Simulation summary

[PET-MAD-S 1.6 (machine-learned potential)] monoclinic CdSbS2Br (space group C2/m, No. 12), under uniaxial strain of +3% in the [100] direction: volume per atom = 25.8 Å³ per atom; vs measured: unstrained CdSbS2Br (C2/m): volume = 24.56 Å³/atom (293 K, diffraction)
[PBEsol] monoclinic Nb2VRe (space group P2/m, No. 10): volume per atom = 15.5 Å³ per atom
[PBE] monoclinic BiSbTe3 (space group C2, No. 5): volume per atom = 37.3 Å³ per atom
[PBE+D4] hexagonal CsI (caesium iodide) (space group P63/mmc, No. 194), under 1 GPa pressure: volume per atom = 52.7 Å³ per atom; vs measured: CsI (Pm-3m) at ambient pressure: volume = 47.62 Å³/atom (diffraction)
[LDA] rhombohedral perovskite lanthanum aluminum oxide, under 9 GPa pressure: volume per atom = 10.1 Å³ per atom; vs measured: LaAlO3 (R-3c) at ambient pressure: volume = 10.85 Å³/atom (diffraction)
[MACE-MPA-0 (machine-learned potential)] trigonal Ga2AlSb3 (space group P3m1, No. 156): volume per atom = 29.8 Å³ per atom
[PET-OMat-S (machine-learned potential)] orthorhombic ordered Mo0.5W0.5O3 (space group Amm2, No. 38), (001)-plane biaxial strain: +0.8%: volume per atom = 14.5 Å³ per atom
[PBEsol] orthorhombic HfTaTiN3 (space group Imm2, No. 44): volume per atom = 10.4 Å³ per atom
[PET-OMat-S (machine-learned potential)] alpha-sodium manganese(III) oxide (remark: not the ground state): volume per atom = 11.3 Å³ per atom; vs measured: volume = 10.70 Å³/atom (diffraction)
[PET-OMat-S (machine-learned potential)] tetragonal Cd3Ta (space group I4/mmm, No. 139), under 8 GPa pressure: volume per atom = 18.9 Å³ per atom
[PET-OMAD-S (machine-learned potential)] Ta3Sb (space group Pm-3n): volume per atom = 18.0 Å³ per atom; vs measured: volume = 18.24 Å³/atom (diffraction)
[WC] Pd3CoB4 (space group Pm): volume per atom = 9.7 Å³ per atom
[PBEsol] rhombohedral PtNiCu3 (space group R3m, No. 160), (0001)-plane biaxial strain: +2%: volume per atom = 12.4 Å³ per atom
[RPBE] tetragonal CdHgSTe (space group P4/mmm, No. 123), under 3 GPa pressure: volume per atom = 24.3 Å³ per atom
[EAM (force field)] trigonal Ag2CoAl (space group P3m1, No. 156), under 2.5 GPa pressure: volume per atom = 15.2 Å³ per atom
[GFN1-xTB (tight binding)] monoclinic PbSi2N4 (space group Cc, No. 9): volume per atom = 12.4 Å³ per atom
[PET-OMat-S (machine-learned potential)] monoclinic Nb2W2Mo (space group Cm, No. 8), (001)-plane biaxial strain: -3%: volume per atom = 16.5 Å³ per atom
[PBE] trigonal ordered Cd0.5Hg0.5Te (space group P3m1, No. 156): volume per atom = 36.6 Å³ per atom
[BLYP] Ti (space group Im-3m): volume per atom = 17.7 Å³ per atom; vs measured: volume = 17.68 Å³/atom (298 K, diffraction)
[PBEsol] zinc-blende SiGe (space group F-43m), -1% biaxial strain in the (001) plane: volume per atom = 21.0 Å³ per atom
[PBE] orthorhombic TlGaPAs (space group Pmm2, No. 25): volume per atom = 26.0 Å³ per atom
[PBE] trigonal CSi5 (space group P3m1, No. 156): volume per atom = 17.0 Å³ per atom
[PBEsol] wurtzite GaN (space group P63mc): volume per atom = 11.8 Å³ per atom; vs measured: volume = 11.52 Å³/atom (diffraction)
[SevenNet-l3i5 (machine-learned potential)] trigonal ordered Mg0.375Zn0.625O (space group P3m1, No. 156), P3m1 site ordering, fraction of unlike pairs = 25%: volume per atom = 12.3 Å³ per atom
[PBE+D3(BJ)] InP (indium(III) phosphide), under uniaxial strain of +0.8% in the [001] direction: volume per atom = 25.6 Å³ per atom; vs measured: unstrained InP (F-43m): volume = 25.41 Å³/atom (diffraction)
[optB88-vdW] CaGa2 (space group P63/mmc): volume per atom = 21.7 Å³ per atom
[PBEsol] trigonal ordered InP0.5As0.5 (space group P3m1, No. 156): volume per atom = 26.8 Å³ per atom
[PBEsol] orthorhombic TiNb3O8 (space group Immm, No. 71), under 16 GPa pressure: volume per atom = 10.7 Å³ per atom
[PET-OMat-S (machine-learned potential)] Pb3ZrTi2O9 (space group Pmm2), +3% biaxial strain in the (010) plane: volume per atom = 14.9 Å³ per atom
[LDA] tetragonal Pb2HfSnO6 (space group P4/mmm, No. 123), under 5 GPa pressure: volume per atom = 13.1 Å³ per atom
[MEAM (force field)] bcc elemental iron (space group Im-3m, No. 229), (001)-plane biaxial strain: +1%: volume per atom = 11.8 Å³ per atom; vs measured: unstrained Fe (Im-3m): volume = 11.64 Å³/atom (10 K, diffraction)
[PBE] trigonal Hf2CuAl (space group P3m1, No. 156): volume per atom = 18.7 Å³ per atom